Computed values

Calculations on tetragonal ThMn₂Ge₂ (I4/mmm) with r²SCAN yield a bulk modulus of 98 GPa. Calculations on orthorhombic Rb₂AgNbSe₄ (Fddd) with PBE yield a volume of 34 Å³/atom. In experiments on it, the volume is 32.20 Å³/atom (diffraction). With HSE06, we obtain for trigonal LiAl(CO₃)₂ (P3̄1c) a computed band gap of 6.7 eV. Calculations on tetragonal Ca₂ZnN₂ (I4/mmm) with derived from the RPA on formation and cohesion (on PBEsol's orbitals) yield a formation energy per N atom by the RPA of -1.88 eV. With r²SCAN, we obtain for orthorhombic Co₂IrPd₂ (Immm) a largest atomic moment of 2.22 μB, a magnetisation of 0.96 T, a size of the spin polarisation at Fermi level of 58 % and a lead of parallel spins over the best other order of 18.3 meV per magnetic atom. Calculations on SbTeBr (Pnma) with HSE06 yield a computed band gap of 1.5 eV. With PBE, we obtain for SrRh2P2 (I4/mmm) a volume of 19 Å³/atom. With r²SCAN, we obtain for hexagonal Ti₂P (P6̄2m) a computed band gap of 0.0 eV. With r²SCAN, we obtain for monoclinic BiSi₂BO₄(BO₃)₂ (C2) a computed band gap of 3.7 eV. Calculations on tetragonal YbNi₂Ge₂ (I4/mmm) with r²SCAN yield an energy of formation of -0.6 eV/atom. With r²SCAN+rVV10, we obtain for Cs2KGaF6 (Fm-3m) a bulk modulus of 45 GPa. Calculations on hexagonal Cs₂CaScI₆ (P6₃/mmc) with r²SCAN+rVV10 (remark: the crystal is unstable) yield an energy to give off solid I of 1.87 eV per I atom. Calculations on NaMgFeF6 (Pmma) with r²SCAN+U yield a volume of 12 Å³/atom. With the Bethe-Salpeter equation (on r²SCAN's bands, from G0W0's gap), we obtain for fergusonite LuTaO₄ (C2/c) (gap: G0W0) a computed photon energy of the first bright exciton (counted from G0W0's gap) of 5.97 eV. With r²SCAN+rVV10, we obtain for tetragonal Hg₂Cl (I4/mmm) a computed band gap of 0.0 eV. With r²SCAN, we obtain for Hf5NiSn3 (P63/mcm) a density of 11.90 g/cm³, an energy above competing phases of 36 meV/atom, a cohesive energy of 5.59 eV/atom and a states at Fermi level of 0.79 per eV per atom.